| crystal | symmetry | case | method | remark | result | experiment |
|---|---|---|---|---|---|---|
| tetragonal Zr3Si | P4_2/n, No. 86 | (111) surface | r²SCAN | - | γ_surf 1.9 J m⁻² | - |
| perovskite potassium magnesium fluoride | - | - | HSE | - | average volume per atom 13 Å³ per atom | volume = 12.67 Å³/atom (diffraction) |
| tetragonal Sn15Pr4Sr | P4/mmm, No. 123 | Zn_i center | r²SCAN | 4f moments left out | voltage on addition of one Zn atom -0.10 V; relaxation volume of one Zn interstitial 32.2 Å^3; change in total magnetic moment of the cell on adding one Zn atom 0.00 μ_B | - |
| NdNiSi2 | Cmcm | - | r²SCAN | - | volumetric mass density 6.26 g/cc; energy above the convex hull of competing phases -32 meV per atom; total DOS at the Fermi energy 0.40 per eV per atom | - |
| tetragonal Be2EuN2 | I4/mcm, No. 140 | - | r2SCAN+rVV10 | the magnetic order is undecided | magnetic moment per atom 1.4 μ_B/atom | - |
| orthorhombic WVHf | Imma, No. 74 | (100) surface | r²SCAN | - | γ_surf 2.9 J m⁻² | - |
| La24ScTi7O48 | Cm | - | HSE | - | volumetric mass density 5.80 g/cc; energy above the convex hull of competing phases 67 meV per atom | - |
| orthorhombic CuAsTe | Pnma, No. 62 | (201) surface | r²SCAN | - | work function φ 4.7 eV | - |
| triclinic ReHg8Cu15Si8Te24S8 | P1, No. 1 | - | r2SCAN+rVV10 | - | K_0 58 GPa | - |
| orthorhombic CrBa3O6 | Cmc2_1, No. 36 | (110) surface | HSE06, as a correction to r2SCAN | - | E_vac − E_C (HSE06) 2.44 eV; ionisation energy calculated with HSE06 4.30 eV | - |
| L21 SnMnPd2 | - | (331) surface | r²SCAN | - | work function φ 4.3 eV | - |
| ScCoGe | Pnma | (101) surface | RPBE | - | adsorption energy of intact H2O (RPBE) -0.67 eV | - |